Calculated properties

Compound  Space group  Functional  K0 [GPa]  experimental value
tetragonal OsGeSi  P4mm  PBEsol  177  -
trigonal Sc2HfH6  P-3m1  r2SCAN+D4  120  -
rhombohedral GaGe8As  R3m  r²SCAN  71  -
orthorhombic InSiAs  Imm2  r2SCAN+rVV10  68  -
triclinic LiBa4Ge2ON5  P-1  r²SCAN  70  -
trigonal Ca2InS3  P-3m1  r2SCAN+rVV10  60  -
triclinic In6Ga2SeS7  P1  r2SCAN+rVV10  34  -
tetragonal Sr5Rh2Pd2Ge4H5F  I-4m2  r²SCAN  56  -
monoclinic Zr2CN  C2/m  r²SCAN  247  -
cubic FeAl3N4  P-43m  r²SCAN  201  -
tetragonal Cs4Mg3Br4Cl6  I4/mmm  r²SCAN  25  -
monoclinic Fe2Al2SiTe2  P21/m  r²SCAN  36  -
trigonal Mg3Sb2  -  r²SCAN  46  bulk modulus = 38 GPa (trigonal CaAl2Si2-type, 300 K, equation of state fit to powder XRD)
tetragonal BaAu2Ge2  I4/mmm  r²SCAN  71  -
famatinite Cu3SbS4  I-42m  r²SCAN  77  -
cubic HgZn3Se4  P-43m  r2SCAN+rVV10  64  -